HfO8Ti2Zr (Cm, No. 8), -0.8% biaxial strain in the (001) plane | HSE06 | calculated band gap: 4.27 eV
GeHfMg2O6 (R3, No. 146), +2.4% uniaxial strain along [0001] | HSE06 | calculated band gap: 5.81 eV
BiIn2Ni3 (P6/mmm, No. 191), +2.25% biaxial strain in the (0001) plane | HSE03 | calculated band gap: 0.00 eV
BaCd4GeSi2 (P4/mmm, No. 123) | PBEsol | calculated band gap: 0.00 eV
CO2 (Pnma, No. 62), at 1.5 GPa | HSE06+D3 | calculated band gap: 8.50 eV
Cs2F5Fe (P4/mmm, No. 123), on the lattice of Rb2FeF5 | HSE06 | calculated band gap: 4.75 eV
Cu2GeSe3 (Cm, No. 8), on the lattice of Cu2GeS3 | HSE12 | calculated band gap: 0.00 eV [observed: unstrained Cu2GeSe3 (Imm2): band gap 0.8 eV (thermal gap)]
rock salt CNb | PBEsol | calculated band gap: 0.00 eV [observed: band gap 0 eV (a metal, no gap)]
C2CrN3Zr4 (I4mm, No. 107) | PBEsol+DMFT (remark: not the ground state) | calculated band gap: 0.00 eV
F2O2Pd (P-1, No. 2), at 2 GPa | DD-RSH-CAM | calculated band gap: 3.20 eV
H6Rb3Rh (Fm-3m, No. 225), at 3 GPa | LMBJ | calculated band gap: 4.34 eV
2H-Te2W | vdW-DF-cx | calculated band gap: 0.79 eV [observed: Te2W (1T' monolayer, Pmn21): band gap 0.06 eV (monolayer, film, ARPES)]
PbS (Cmcm, No. 63), at 4 GPa | HSE06 | calculated band gap: 1.43 eV [observed: PbS (phase not stated) at ambient pressure: band gap 0.41 eV (direct, bulk)]
Bi4As2Se3 (P-3m1) | HSE06+D3 | calculated band gap: 0.75 eV
Ba2HfSe4 (P2_1/m, No. 11) | GLLB-SC | calculated band gap: 3.99 eV
AsCl6Cs (F-43m, No. 216) | RS-DDH | calculated band gap: 4.58 eV
AsBa2InP (P2_1/m, No. 11), at 0.5 GPa | v2-sregTM | calculated band gap: 0.00 eV
Si2W3 (P4/mbm, No. 127), +1% biaxial strain in the (001) plane | HSE06 | calculated band gap: 0.00 eV
NaLu2NbO6 (R3), R3 order with 75% unlike pairs | HSE06 | calculated band gap: 5.69 eV
C5Nb2Si3 (I-4m2, No. 119), -2.4% biaxial strain in the (001) plane | TM | calculated band gap: 0.00 eV
Mg3HfTi2Ag6 (Cmmm) | AM05 | calculated band gap: 0.00 eV
Ga2MgO6Sn (R3, No. 146) | BLYP | calculated band gap: 2.52 eV
Ag2HgSSnTe3 (Cm, No. 8), -0.8% biaxial strain in the (010) plane | OFR2 (remark: doubtful: the gap is so narrow that the bands may be crossed or inverted) | calculated band gap: 0.11 eV
YTi2S4I (P4/mmm) | LDA | calculated band gap: 0.00 eV
LaMg2NbO6 (C2/m, No. 12) | GW (G0W0 from r2SCAN) | calculated band gap: 4.53 eV
As3Mn4Ru8Sb (Pm-3m, No. 221), -1.5% uniaxial strain along [001] | BEEF-vdW | calculated band gap: 0.00 eV
NiP3Rh4Sr2 (P-4m2, No. 115), -1% biaxial strain in the (100) plane | PBEsol | calculated band gap: 0.00 eV
Pb4SeTe4Zn (Imm2, No. 44) | HSE06 | calculated band gap: 0.76 eV
Cu3SbTe4 (P-43m, No. 215) | HSE06 | calculated band gap: 0.00 eV
CoTi5 (P4/mmm, No. 123) | PBEsol | calculated band gap: 0.00 eV
Hg3MgTe4 (R3m) | HSE12 | calculated band gap: 0.69 eV
ZrCo3B2 (P6/mmm) | HSE06 | calculated band gap: 0.00 eV